First-principles data

monoclinic Sn3PtS5Se3 in Pm by optB88-vdW -> atomic volume 23.7 Å³/atom
orthorhombic Zr2PbSrO6 in Pmm2, uniaxial strain ε = +1% along [010] by PBEsol -> atomic volume 14.4 Å³/atom
zincblende GaSb by PBEsol -> atomic volume 28.5 Å³/atom
cubic CuK2SbBr6 in Fm-3m by r2SCAN -> atomic volume 31.6 Å³/atom
ZrNbO4 in R-3m, -1.5% uniaxial strain along [11-20] by PBE -> atomic volume 10.9 Å³/atom
hexagonal Gd2O3 in P-3m1, -2% uniaxial strain along [11-20] by MACE-MPA-0+D3(BJ) (machine-learned potential) -> atomic volume 14.1 Å³/atom; vs observed: unstrained Gd2O3 (Ia-3): volume = 15.80 Å³/atom (293 K, diffraction)
InTaSe4 in P-6m2, at 2 GPa by r2SCAN+D3(BJ) -> atomic volume 22.5 Å³/atom
cubic SnCaO3 by revPBE -> atomic volume 13.6 Å³/atom; vs observed: volume = 12.28 Å³/atom (diffraction)